DFT results

Ca3Ti2O7 in Cmc21 was studied in GW (G0W0@r2SCAN), where its calculated band-gap energy equals 4.46 eV. In experiments on Ca3Ti2O7 (Cmc21), the band gap is 3.94 eV (single crystal, 300 K, optical absorption).
Within Boltzmann equation in r2SCAN, ZrSnO4 in Cmmm is found to have an off-diagonal fraction κOD/κL at room temperature (BTE, r2SCAN) of 1.23 %, a κL anisotropy (max/min) at room temperature from the r²SCAN phonon BTE of 1.62, a r2SCAN BTE phonon thermal conductivity κph in the direction of poorest heat conduction at room temperature of 24.23 W/m-K, a mean relative spectral width of the phonon modes at room temperature from Boltzmann transport theory at the r²SCAN level of 1.28 % and a Tr(κL)/3 (r2SCAN, T = 300 K) of 29.8 W/m-K.